Calculated properties

| Crystal | Space group | System | Functional | Remark | Result | experiment |
|---|---|---|---|---|---|---|
| Ni2AlAs | Pmn21 | - | PET-OMAD-S (machine-learned potential) | - | atomic volume 13.0 Å³ per atom | - |
| rutile-type zirconium(IV) oxide | - | under biaxial strain of +1.2% in the (001) plane | PBE | - | E_strained − E_unstrained 3.709 meV per atom; mean in-plane stress (negative in compression) 3.676 GPa | - |
| RbTi2CP | P4mm | - | PET-MAD-S 1.6 (machine-learned potential) | - | enthalpy of formation -0.55 eV/atom | - |
| TiTaNb₅N₇ | #107 | - | PET-OMat-S (machine-learned potential) | without LO-TO splitting | ω_max(Γ) 566 1/cm | - |
| Ti₂Si₃C₅ | #156 | +1% [0001] uniaxial strain | PBEsol | doubtful | ⟨ε∞⟩ 11.86; n_avg (long-wavelength limit, mean over directions) 3.444 | - |
| Rb3RuF6 | I4/mmm | - | PBEsol | - | largest atomic spin magnetic moment 0.824 μ_B | - |
| ordered Ge₀.₂₅Si₀.₇₅C | #25 | under biaxial strain of -1% in the (001) plane | rev-vdW-DF2 | - | atomic volume 11.2 Å³ per atom | - |
| LiNbO3-type manganese metastannate | - | - | PET-OMat-S (machine-learned potential) | - | softest optical mode frequency at q = 0 (negative if unstable) 139.7 1/cm | - |
| Cd₂CrGe₂ | #44 | - | PBEsol | - | crystallographic density Dx 6.805 g cm⁻³; ⟨dNN⟩ 2.609 Å; cell parameter a 4.601 Å; lattice parameter b 5.952 Å; length of lattice vector c 7.522 Å; average of the 8 shortest interatomic distances from the Cd site 2.836 Å | - |
| Mg₄As₂O₉ | #165 | - | PBEsol | doubtful: it includes the strain energy of another functional's geometry | enthalpy of formation -2.18 eV/atom | - |
| B1 lithium chloride | - | +1% [111] uniaxial strain | r2SCAN | doubtful; without LO-TO splitting | ω_max(Γ) 207 1/cm | LiCl (Fm-3m): highest zone-centre phonon 201 cm⁻¹ (film, far-infrared transmission) |
| Hf2TiS3Se3 | - | sheet | HSE06 | - | conduction band minimum below the vacuum level 4.99 eV | - |
| PdNiGe | #156 | under biaxial strain of +1.6% in the (0001) plane | AM05 | - | electronic density of states near the Fermi level (within about 0.2 eV) 0.579 states/eV per atom | - |
| SnWS₄ | #10 | under 3 GPa pressure | r²SCAN+rVV10 | - | electronic density of states near the Fermi level (within about 0.2 eV) 0.276 states/eV per atom | - |
| CoPtGeSi | #4 | +2.4% [100] uniaxial strain | PBE | - | computed energy band gap 0.00 eV | - |
| beta-gallium monosulfide | - | under biaxial strain of -2.25% in the (0001) plane | PBE+D3 | - | E_strained − E_unstrained 10.15 meV per atom; mean in-plane stress (negative in compression) -3.206 GPa | - |
| CaZn₅ | #191 | - | PBE | - | atomic volume 17.9 Å³ per atom | - |
| SnGe₂Te₃ | #164 | - | PBE | - | atomic volume 28.8 Å³ per atom | - |
| Pb₃ZrTi₂O₉ | #65 | under 6 GPa pressure | PBE | - | conduction-band effective mass 0.67 m0 | - |
| Ti₄InAlC₂ | #187 | under biaxial strain of -1.5% in the (0001) plane | PET-OMAD-S (machine-learned potential) | - | atomic volume 13.8 Å³ per atom | - |
| ordered InTe₀.₅Se₀.₅ | #160 | - | SCAN | doubtful: it includes the strain energy of another functional's geometry | enthalpy of formation -0.50 eV/atom | - |
| ordered Sn₀.₅Si₀.₅O₂ | #3 | under biaxial strain of +0.8% in the (100) plane | PBEsol | - | longest center-to-vertex distance in the Si coordination polyhedron 1.662 Å; lattice strain Δd/d0 of the (100) planes -0.568 % | - |
| Ta₂Al₃ | #83 | in the unit cell of Ta₂Ga₃ | PBEsol | - | B0 161 GPa | - |
| Ti₃Se₅S | - | 2D slab, under an in-plane biaxial strain of +1.5% | revPBE | - | work function Φ 5.30 eV | - |
| diantimony triselenide (Sb₂Se₃) | #62 | -3% [001] uniaxial strain | PBE+D3(BJ) | - | atomic volume 26.1 Å³ per atom | unstrained Sb2Se3 (Pnma): volume 27.09 Å³/atom (diffraction) |
| Pb2Cd2SnTe5 | R3m | +1.5% biaxial strain in the (0001) plane | PBEsol | - | E_strained − E_unstrained 2.617 meV per atom; mean in-plane stress (negative in compression) 0.967 GPa | - |
| indium mononitride (InN) | - | under biaxial strain of -3% in the (10-10) plane | GFN1-xTB (tight binding) | - | E_strained − E_unstrained 12.70 meV per atom; mean in-plane stress (negative in compression) -3.959 GPa | - |
| IrCo₂Al₆ | #123 | under 4 GPa pressure | LDA | - | computed energy band gap 0.00 eV | - |
| MgZnO2 | Pmn21 | +1.6% biaxial strain in the (001) plane | PBE | - | atomic volume 12.5 Å³ per atom | - |
| Bi₃AsO₇ | #2 | (001)-plane biaxial strain: +1%, cell clamped out of plane | PBE | - | conduction-band effective mass 0.91 m0 | - |
| HfZrO4 | Pc | at 4 GPa | r2SCAN | - | conduction-band effective mass 1.40 m0 | - |
| Ta₂S₅ | #10 | under 3 GPa pressure | LDA | - | electronic density of states near the Fermi level (within about 0.2 eV) 0.540 states/eV per atom | - |